{"compound": "C26H12Br4FeO2S12", "space_group": "C2/c", "system": "-2% biaxial strain in the (001) plane", "method": "HSE06+D3(BJ)", "largest spin moment on one atom [μB]": 3.986}
{"compound": "Cu1 Mn1 O2", "space_group": "P-1", "experimental value": "ordered moment = 3.03 μB (triclinic low-temperature crednerite (C-1 setting), for Mn, 4 K, neutron powder diffraction)", "method": "MS2", "largest spin moment on one atom [μB]": 3.587}
{"compound": "KFeO6I", "space_group": "P312", "system": "at 5 GPa", "method": "HSE06", "largest spin moment on one atom [μB]": 1.925, "median energy of the optical transitions [eV]": 8.615}
{"compound": "Mg5 Ni3 O8", "space_group": "R-3m", "system": "two-up, one-down spin sequence", "method": "PBEsol", "largest spin moment on one atom [μB]": 1.536, "energy relative to the parallel start [meV per Ni atom]": 17.30}
{"compound": "Cl4 K2 Ni1", "space_group": "I4/mmm", "method": "r2SCAN", "largest spin moment on one atom [μB]": 1.655}
{"compound": "wolframite-type NiWO4", "system": "90° spin-spiral state", "experimental value": "NiWO4 (P2/c): ordered moment = 2.25 μB (for Ni, by neutron diffraction, on a single crystal)", "method": "r2SCAN", "largest spin moment on one atom [μB]": 1.637, "energy relative to the parallel start [meV per Ni atom]": -5.217}
{"compound": "Np1 O5 S1", "system": "2D slab, in-plane ε_xx = ε_yy = +3.6%", "method": "HSE06", "largest spin moment on one atom [μB]": 1.107}
{"compound": "Ca2 Mn1 O3", "space_group": "Immm", "system": "[010] axis strained uniaxially by +3.6%", "method": "r2SCAN", "largest spin moment on one atom [μB]": 4.498, "energy relative to the unstrained cell [meV/atom]": 8.503, "uniaxial stress, positive in tension [GPa]": 5.770}